WC-type niobium mononitride in P-6m2, hexagonal, (11-20) facet, t_film = 7.4 Å | PBEsol | density of states within about 0.2 eV of the Fermi level: 0.560 states/eV per atom
anatase-type zirconium oxide in I41/amd, tetragonal | optB88-vdW | volume: 14.6 Å³/atom [measured: ZrO2 (P21/c): volume 11.70 Å³/atom (diffraction)]
rhombohedral CoNi3Si4 in R3, rhombohedral | PBEsol (remark: doubtful: the average over energy may be far from the value at the Fermi level itself, and can even change the other way) | density of states within about 0.4 eV of the Fermi level: 0.345 states/eV per atom
dhcp Al in P63/mmc, (0001) surface, 4.7 Å film | PW91 | work function: 4.19 eV [measured: Al (Fm-3m): work function 4.25 eV]
tetragonal ordered Cd0.8Zn0.2Se in I-4m2, tetragonal, P_{Se} center (site 1 of 3), 10% P substitution | r²SCAN (remark: doubtful) | net spin moment of the cell: 0.339 μB | largest spin moment on one atom: 0.093 μB
cubic ordered ZnTe0.75Se0.25 in P-43m, cubic | PET-MAD-S 1.6 (machine-learned potential) | bulk modulus: 49 GPa
orthorhombic ordered Ge1.5Si1.5N4 in Imm2, orthorhombic, Al_{Si} center (6-fold site), on 1 of 6 sublattice sites | LDA (remark: doubtful: it includes the strain energy of another functional's geometry) | substitution energy: 1.24 eV
Bi2Pd in I4/mmm, (100) surface, 6.7 Å film | r²SCAN | density of states within about 0.2 eV of the Fermi level: 0.520 states/eV per atom